{"compound": "Mn2SrAs2", "space_group": "P-3m1", "expt.": "Mn2SrAs2 (trigonal CaAl2Si2-type, P-3m1): ordered moment 3.6 μB (for Mn, neutron diffraction)", "method": "PBE", "remark": "not the ground state", "density of states within about 0.2 eV of the Fermi level [states/eV per atom]": 1.085, "spin polarisation near the Fermi level [%]": -46.41, "largest spin moment on one atom [μB]": 3.332}